compound & space group & theory & cell volume per atom [Å3/atom] & expt. \\
\hline
Ga$_{3}$PtV$_{12}$ & Pmmm, No. 47 & DFT-r2SCAN & 13.7 & - \\
PdScGe & Pnma, No. 62 & DFT-r2SCAN & 17.2 & - \\
RhLiRb$_{2}$F$_{6}$ & R$\bar{3}$m, No. 166 & DFT-r2SCAN & 14.4 & - \\
Ge$_{2}$ON$_{2}$ & Cc, No. 9 & DFT-r2SCAN & 13.3 & Ge2ON2 (Cmc21): volume 13.68 Å³/atom (diffraction) \\
C$_{8}$H$_{6}$Br$_{2}$O$_{4}$ & P2$_{1}$/c, No. 14 & r²SCAN+rVV10 & 11.2 & volume 11.89 Å³/atom (173 K, diffraction) \\
YRhPdGe2 & I-4m2 & DFT-r2SCAN & 17.7 & - \\
In$_{5}$Mg$_{4}$ & I4/mmm, No. 139 & DFT-r2SCAN & 23.5 & - \\
MoZrSr$_{2}$O$_{6}$ & P2$_{1}$/c, No. 14 & r²SCAN+U & 13.4 & - \\
V5GaSn2 & I4/mcm & DFT-r2SCAN & 16.5 & - \\
Zn$_{3}$Mg$_{9}$La & C2/m, No. 12 & DFT-r2SCAN & 21.2 & - \\
GaIn$_{2}$La & P4/mmm, No. 123 & DFT-r2SCAN & 25.4 & - \\
BaZn$_{2}$As$_{2}$O$_{8}$ & P2$_{1}$/c, No. 14 & DFT-r2SCAN & 16.0 & volume 15.90 Å³/atom (diffraction) \\
Ag$_{3}$Pt & P$\bar{6}$m2, No. 187 & DFT-r2SCAN & 16.6 & - \\
ordered Na$_{0.8}$Li$_{0.2}$NiO$_{2}$ & C2/m, No. 12 & r²SCAN+U & 9.6 & - \\
EuCuAs & P63/mmc & DFT-r2SCAN & 21.0 & - \\
RhCo$_{4}$Nb & F$\bar{4}$3m, No. 216 & DFT-r2SCAN & 12.4 & - \\